First-principles data

We ran TPSS on Te-site P (PTe) (4-fold site) in rhombohedral Rh3Te8 [R-3, no. 148] (1-in-24 replacement) and found that its average DOS within approximately ±0.4 eV of the Fermi level is 0.305 states/eV per atom.

We ran DD-r2SCANH on HfZrSn2S8 [I-4m2] and found that its theoretical widest band gap in the vicinity of the Fermi level is 1.975 eV and its theoretical highest occupied to lowest unoccupied eigenvalue gap is 1.975 eV.

We ran HSE06 on a neutral missing Se atom (VSe) (site 1 of 3) in a sheet of ordered ZrSe1.5Te0.5 (36 atoms/cell) (remark: doubtful) and found that its workfunction is 4.69 eV.

When Si-site As (AsSi) in tetragonal CaPdAlSi2 [I-4m2, no. 119] (1-in-18 replacement) is calculated with r2SCAN, the substitutional energy is -0.01 eV.

When monoclinic Mn2CoS6 [C2/m, no. 12] is calculated with rVV10, the V/N is 17.7 A^3/atom.

When neutral Ge on the Mn site (GeMn) in monoclinic Y3Mn2Ge7 [P2/m, no. 10] (24 atoms/cell) is calculated with PBEsol, the average DOS within approximately ±0.4 eV of the Fermi level is 0.576 states/eV per atom.

When Cl-site Se (SeCl) in tetragonal Tl2TiFCl4 [P4/mmm, no. 123] (1-in-16 replacement) is calculated with r2SCAN, the total magnetic moment per cell is 3 Bohr magnetons and the largest on-site spin moment is 0.738 Bohr magnetons.

We ran r2SCAN on rhombohedral In6Al7 [R-3m, no. 166] and found that its lattice parameter a is 5.623 angstrom and its lattice constant c is 29.74 angstrom.

When a 2D sheet of monoclinic HfVS2Se2 [C2/m, no. 12] (2L) is calculated with PBEsol+DMFT, the largest long-lived d-shell local moment in the paramagnetic state is 1.035 Bohr magnetons, the max. instantaneous d moment is 1.982 Bohr magnetons and the quasiparticle mass enhancement is 1.947.

When the (001) face of orthorhombic CsI2Br (cesium bromodiiodide) [Pnma, no. 62] (14.5 Å slab) is calculated with HSE06, the valence band maximum below the vacuum level is 6.72 eV.

When a cubic ZrAu2Al(110) slab [Fm-3m, no. 225] (7.0 Å slab) is calculated with HSE06, the workfunction is 4.32 eV.

We ran SOGGA11 on ScPO3 [R3m] and found that its bulk modulus B is 71 GPa.

We ran MACE-MPA-0 (machine-learned potential) on rhombohedral Ag7In6 [R-3m, no. 166] and found that its C11 is 69.28 GPa, its C12 is 43.62 GPa, its C13 is 39.57 GPa, its C33 is 80.41 GPa and its C44 is -1.24 GPa.

When a monoclinic La2NiRuO6(010) slab [P21/c, no. 14] (5.6 Å slab) is calculated with r2SCAN+rVV10, the net magnetic moment μ is 0.40 μB per atom.

We ran PBEsol on tetragonal Nb2Rh2InSb [I-42d, no. 122] (remark: doubtful: the gap is so narrow that the bands may be inverted) and found that its electron effective mass m* is 0.20 mₑ.

We ran HSE06 on Si-site P (PSi) (site 10 of 10) in monoclinic SnSi10C [Pm, no. 6] (1-in-40 replacement) (remark: doubtful: it includes the strain energy of another functional's geometry) and found that its substitutional energy is -0.33 eV.

When tetragonal ordered Mg0.2Cd0.8S0.6Te0.4 [I-4m2, no. 119] is calculated with r2SCAN+D3(BJ)-ATM, the electron effective mass m* is 0.16 mₑ.

When Cl-site Te (TeCl) (site 1 of 2) in triclinic CaHCl2 [P-1, no. 2] (1-in-20 replacement) is calculated with r2SCAN, the total magnetic moment per cell is 1 Bohr magnetons.

When tetragonal Co4Pt5Zn [P4/mmm, no. 123] is calculated with LDA, the average DOS within approximately ±0.4 eV of the Fermi level is 1.132 states/eV per atom, the spin polarisation near the Fermi level is -43.12 % and the largest on-site spin moment is 1.735 Bohr magnetons.

When the (10-10) surface of LaPdAg2In4 [R-3m] (5.4 Å film) is calculated with HSE06, the average DOS within approximately ±0.2 eV of the Fermi level is 0.421 states/eV per atom.

We ran r2SCAN on Mo-site Ni (NiMo) in scheelite-type barium molybdate [I41/a, no. 88] (1-in-4 replacement) and found that its total magnetic moment per cell is 4 Bohr magnetons and its largest on-site spin moment is 1.516 Bohr magnetons.

We ran OFR2 on tetragonal PdCuZn2 [P4/mmm, no. 123] and found that its average DOS within approximately ±0.4 eV of the Fermi level is 0.332 states/eV per atom.

We ran HSE06 on monoclinic Sc5CuSe5S3 [Cm, no. 8] and found that its calculated density is 3.999 g/cc, its nearest-neighbor distance averaged over all atoms is 2.494 angstrom, its lattice parameter a is 13.33 angstrom, its unit cell dimension b is 7.694 angstrom, its lattice constant c is 7.746 angstrom and its lattice parameter β (conventional cell) is 125.5 deg.

When Te-site Si (SiTe) in skippenite (Bi2Se2Te) (1-in-7 replacement) is calculated with rVV10, the substitutional energy is 2.72 eV.

When Zr substituting for Ta in TaNbW2 [F-43m] (25% Zr) is calculated with r2SCAN, the average DOS within approximately ±0.4 eV of the Fermi level is 0.793 states/eV per atom.

When an orthorhombic ordered Mg0.5Zn0.5Te(100) slab [Pnma, no. 62] (11.2 Å slab) is calculated with PET-OMat-S (machine-learned potential), the γ_surf is 0.24 J m-2.

When a tetragonal ScTiP(001) slab [P4/nmm, no. 129] (14.1 Å slab) is calculated with rev-vdW-DF2 (remark: doubtful: it includes the strain energy of another functional's geometry), the γ_surf is 1.41 J m-2.

We ran r2SCAN+D3(BJ) on an orthorhombic Ru2PtAl3(100) slab [Cmmm, no. 65] (8.4 Å slab) and found that its average DOS within approximately ±0.2 eV of the Fermi level is 0.517 states/eV per atom.

We ran HSE06 on Li substituting for B in CuBS2 [I-42d] (1 in 10) and found that its theoretical widest band gap in the vicinity of the Fermi level is 2.817 eV and its theoretical highest occupied to lowest unoccupied eigenvalue gap is 0.000 eV. When undoped CuBS2 (I-42d) is measured, the band gap is 3.61 eV (powder, UV-Vis diffuse reflectance).

When minium (lead(II,IV) oxide) is calculated with MACE-MPA-0 (machine-learned potential), the V/N is 19.7 A^3/atom. As measured, it has a volume of 18.20 Å³/atom (293 K, diffraction).

We ran r2SCAN on O-site H (HO) in cubic antiperovskite Ca3GeO [Pm-3m, no. 221] (1-in-7 replacement) and found that its lattice parameter a is 4.725 angstrom, its mean dopant–neighbour distance over the 6 closest atoms is 2.441 angstrom and its relative change in volume per atom is 0.633 %.

When a tetragonal PtPd4(110) slab [I4/m, no. 87] (13.0 Å slab) is calculated with HSE12s, the theoretical energy gap is 0.00 eV.